Calculated properties

Compound; Symmetry; Case; Functional; Volume [Å3/atom]; lab value
monoclinic Mg2IrO4 (magnesium iridium oxide); P2/m; -; r2SCAN; 10.5; -
tetragonal MgAc2O4 (magnesium actinium oxide); I4/mmm; -; SevenNet-0 (machine-learned potential); 15.0; -
CeRhIn; P-62m; -0.75% biaxial strain in the (0001) plane; PBEsol; 21.0; -
trigonal Li2SnP2 (lithium tin phosphide); P-3m1; -; r2SCAN; 17.8; -
tetragonal ordered Hf0.5Zr0.5O2; P-4m2; -; PBEsol; 10.9; -
Gd2AgZn; P4/mmm; -; r2SCAN; 23.6; -
trigonal Na2TeF6; P-31m; P-31m configuration, 67% heteroatomic pairs; PET-MAD-S 1.6+D3(BJ) (machine-learned potential); 14.1; -
orthorhombic Co-Pt-Ni compound CoPt6Ni5; Immm; -; EAM (force field); 12.7; -
rhombohedral Al5N2P2Sb; R3m; -; r2SCAN; 17.3; -
monoclinic CaCoGe (calcium cobalt germanide); C2/m; pressurized to 6 GPa; AM05; 17.5; -
monoclinic Ti4Ga2S (titanium gallium sulfide); C2/m; -; r2SCAN; 16.0; -
tetragonal Y-Hf-Pt compound YHfPt2; P4/mmm; -; rev-vdW-DF2; 19.7; -
rhombohedral Ti3CrGe4 (titanium chromium germanide); R-3m; -; PBEsol; 15.8; -
triclinic C7H7NO3S; P-1; pressurized to 4 GPa; rVV10; 8.4; C7H7NO3S (P-1) at ambient pressure: volume 10.10 Å³/atom (120 K, diffraction)
monoclinic Fe-Co-Ga compound FeCo6Ga3; P21/m; [100] axis strained uniaxially by +3%; MACE-MPA-0 (machine-learned potential); 11.9; -
orthorhombic Fe-Pt-Ni compound Fe6Pt5Ni; Immm; +1% (100) biaxial strain; EAM (force field); 12.5; -